First-principles data

altaite (lead telluride), (001) surface, 16.1-Å-thick slab
functional: HSEsol
calculated E_gap: 1.14 eV
experiment: bulk PbTe (rock-salt, Fm-3m): band gap 0.3 eV

manganese distannide (I4/mcm, #140), (101) surface, 4.1-Å-thick slab
functional: LDA
calculated E_gap: 0.00 eV

ordered Cs0.5K0.5YCdN2 (I-42m, #121)
functional: PBEsol
calculated E_gap: 0.22 eV

Ga4As3P (P-43m)
functional: GW (G₀W₀@PBE)
calculated E_gap: 1.22 eV
experiment: Ga4As3P (alloy, F-43m): band gap 1.72 eV (film, photoluminescence)

PbSe (Cmcm), sheet, 3 layers
functional: HSE06@PBE
calculated E_gap: 1.43 eV
experiment: bulk PbSe (phase not stated): band gap 0.27 eV (300 K, direct, at L point)

cubic double perovskite strontium zinc tungstate
functional: r2SCAN
calculated E_gap: 2.94 eV

Nb2AlC MAX phase (P6_3/mmc, #194)
functional: PBEsol
calculated E_gap: 0.00 eV
experiment: band gap 0 eV (a metal, no gap)

ordered Sn0.5Ge0.5 (F-43m, #216), (110) surface, H-terminated 8.8 Å slab
functional: r²SCAN+rVV10
calculated E_gap: 0.86 eV

AgP2BiSe6 (R-3, #148), free-standing 2D crystal, 1-layer
functional: HSE06@PBE
calculated E_gap: 2.53 eV
experiment: bulk AgP2BiSe6 (R-3): band gap 1.4 eV (powder, 295 K, diffuse reflectance)

Hf2TiCN2 (Imm2, #44), (010) surface, 11.3-Å-thick slab
functional: PBE
calculated E_gap: 0.00 eV

NaSi2N3 (Cmc2_1, #36)
functional: HSE06@PBE
calculated E_gap: 5.71 eV

Ga5AlN6 (P31m, #157)
functional: HSE06@PBE
calculated E_gap: 3.57 eV

3C-SiC (F-43m), (110) surface, 7.8 Å film, hydrogen-capped
functional: RPBE
calculated E_gap: 2.15 eV
experiment: bulk SiC (3C, F-43m): band gap 2.23 eV (300 K)

CuPt-ordered Ga0.5In0.5As
functional: HSE06
calculated E_gap: 0.48 eV
experiment: Ga0.5In0.5As (alloy, F-43m): band gap 0.81 eV

ordered In0.5Al0.5P0.5Sb0.5 (R3m, #160)
functional: PBEsol
calculated E_gap: 0.16 eV

θ-alumina (C2/m, #12), (100) surface, 5.7-Å-thick slab
functional: PBE
calculated E_gap: 4.25 eV
experiment: bulk Al2O3 (θ, C2/m): band gap 7.4 eV

ordered Sb2S1.5Se1.5 (Pm, #6)
functional: HSE06+D3(BJ)
calculated E_gap: 1.39 eV
experiment: Sb2S1.5Se1.5 (alloy, Pnma): band gap 1.33 eV (nanostructure, optical absorption)

SrCu2Ga (R-3m, #166), (11-20) surface, 6.4-Å-thick slab
functional: PBEsol
calculated E_gap: 0.00 eV

indium monotelluride (P-6m2, #187)
functional: HSE06+D3(BJ)
calculated E_gap: 0.83 eV
experiment: InTe (I4/mcm): band gap 0.22 eV (polycrystal, optical absorption)

wurtzite gallium phosphide (P6_3mc, #186)
functional: rSCAN
calculated E_gap: 1.79 eV
experiment: GaP (P63mc): band gap 2.19 eV (nanostructure, film, 10 K, photoluminescence excitation)

Nb2RhGa (Pmmm, #47), (110) surface, 6.9-Å-thick slab
functional: PW91
calculated E_gap: 0.00 eV

Hf4AgZnAl2Ga4 (P-1, #2)
functional: PBEsol
calculated E_gap: 0.00 eV

fluorite-type scandium dihydride (Fm-3m, #225), (110) surface, 8.4-Å-thick slab
functional: LDA
calculated E_gap: 0.00 eV

InS (P63/mmc), sheet, 3 layers
functional: PBE+D3(BJ)
calculated E_gap: 1.22 eV
experiment: bulk InS (orthorhombic, Pnnm): band gap 2.07 eV (4.2 K)

ordered HfSi0.5Ge0.5O4 (P-1, #2)
functional: LDA
calculated E_gap: 2.68 eV

In2AlP3 (Imm2, #44), (100) surface, 8.1-Å-thick slab
functional: HSE06@PBE
calculated E_gap: 2.10 eV

tetragonal thallium indium diselenide (I4/mcm, #140), (101) surface, 5.2-Å-thick slab
functional: HSE06@PBE
calculated E_gap: 2.11 eV
experiment: bulk TlInSe2 (I4/mcm): band gap 1.21 eV (single crystal, indirect)

trirutile-type magnesium tantalate, (001) surface, 4.6-Å-thick slab
functional: HSE06@PBE
calculated E_gap: 3.65 eV
experiment: MgTa2O6 (P42/mnm): optical gap 4.28 eV (at an unstated temperature, from the absorption edge in transmission, on a single crystal)

ordered AlP0.5Sb0.5 (R3m, #160), (11-20) surface, 4.1-Å-thick slab
functional: PBEsol
calculated E_gap: 1.85 eV

Si3CGe2 (Imm2, #44), (100) surface, 3.6-Å-thick slab
functional: PBEsol
calculated E_gap: 0.79 eV

ordered Si0.5Sn0.25Ge0.25 (P-4m2, #115)
functional: HSE06
calculated E_gap: 0.65 eV

Ta6Mo (C2/m, #12), (001) surface, 21.7-Å-thick slab
functional: RPBE
calculated E_gap: 0.00 eV